Simulation summary

With r2SCAN, we obtain for Fe1 O4 V2 [Fd3̄m] a heat of formation of -2.33 eV per atom.
Calculations on bismuth tantalate (BiTaO₄) [Pnna] with optB88-vdW yield a theoretical bandgap of 2.98 eV. When BiTaO4 (P-1) is measured, the band gap is 3.06 eV (powder, UV-vis diffuse reflectance).
With mBJ, we obtain for rock-salt zirconium carbide (on the r2SCAN structure) a theoretical bandgap of 0.00 eV.
Calculations on copper indium telluride (CuInTe₂) [I4̄2d] with vdW-DF-cx yield an atomic volume of 30.0 A^3/atom. Experiment gives it a volume of 29.33 Å³/atom (diffraction).
With revPBE, we obtain for NaInTe2 [I4/mcm] an atomic volume of 33.9 A^3/atom. As measured, it has a volume of 31.53 Å³/atom (diffraction).
With HSE06, we obtain for Ba1 Na1 O9 P3 [P2₁2₁2₁] a heat of formation of -2.54 eV per atom.
Calculations on gadolinium oxide (Gd₂O₃) [Ia3̄] with revPBE+D3 yield a net magnetic moment μ of 0.00 μB per atom.
With r2SCAN, corrected for spin-orbit coupling, we obtain for alpha-tungsten monoboride [I4₁/amd] a heat of formation of -0.36 eV per atom. In the lab, it shows a formation enthalpy of -17 kcal/mol (298 K).
Calculations on Rb2CuVS4 [Fddd] with HSE06 yield an atomic volume of 27.6 A^3/atom. Experiment gives it a volume of 26.55 Å³/atom (293 K, diffraction).
Calculations on Cu1 Dy1 Ge1 [P6₃mc] with BEEF-vdW yield a heat of formation of -0.67 eV per atom.
Calculations on chalcopyrite AgGaS2 [I-42d] with r2SCAN-L yield a lattice parameter a of 5.792 Å and a unit-cell parameter c of 10.370 Å. When it is measured, a = 5.757 Å.
Calculations on D023 hafnium trialuminide with r2SCAN-L yield a lattice parameter a of 3.971 Å and a unit-cell parameter c of 17.040 Å. As measured, HfAl3 (I4/mmm) has a = 3.98 Å (ZrAl3 type (DO23), slightly Al-rich).
With r2SCAN, we obtain for orthorhombic silicon diselenide [Ibam] a lattice parameter a of 6.237 Å, a cell length b of 10.008 Å and a unit-cell parameter c of 5.878 Å. Measurements on SiSe2 (Ibam) find a = 6.003 Å (quoted from Pearson's Handbook, on the paper's own axes).
With PBEsol, we obtain for monoclinic cadmium metasilicate an atomic volume of 12.7 A^3/atom. When it is measured, the volume is 12.62 Å³/atom (293 K, diffraction).
Calculations on Ba2 Gd1 In1 Se5 [Cmc2₁] with HSEsol yield an atomic volume of 29.3 A^3/atom. Experimentally, it has a volume of 29.57 Å³/atom (153 K, diffraction).
With HSE06, we obtain for lanthanum oxybromide (LaOBr) [P4/nmm] a heat of formation of -3.18 eV per atom.